Computed values

Ta2V3W (space group R-3m), +2% biaxial strain in the (11-20) plane
functional: HSE06
cell volume per atom: 15.7 A^3/atom

RbInBiH (space group P3m1, No. 156)
functional: r²SCAN+rVV10
cell volume per atom: 30.2 A^3/atom

Nb, -3% axial strain in the [001] direction
functional: SevenNet-l3i5 (machine-learned potential)
cell volume per atom: 18.2 A^3/atom
experiment: unstrained Nb (Im-3m): volume = 18.07 Å³/atom (diffraction)

C$_{10}$H$_{10}$O$_2$S$_2$ (space group C2/c, No. 15), -0.75% (010) biaxial strain
functional: HSE06+D3
cell volume per atom: 10.5 A^3/atom
experiment: unstrained C10H10O2S2 (C2/c): volume = 10.54 Å³/atom (153 K, diffraction)

wolframite-type GaNbO$_4$
functional: MACE-MPA-0 (machine-learned potential)
cell volume per atom: 11.1 A^3/atom
experiment: GaNbO4 (C2): volume = 12.59 Å³/atom (diffraction)

Ge3SeTe2 (space group Immm)
functional: r²SCAN0
cell volume per atom: 24.8 A^3/atom

Pb$_3$CdSnTe$_5$ (space group R3m, No. 160), R3m ordering, 29% unlike pairs
functional: PBEsol
cell volume per atom: 31.6 A^3/atom

Ca$_2$ZrSnS$_6$ (space group P2$_1$/c, No. 14), +1.6% (001) biaxial strain
functional: PET-OMat-S (machine-learned potential)
cell volume per atom: 23.1 A^3/atom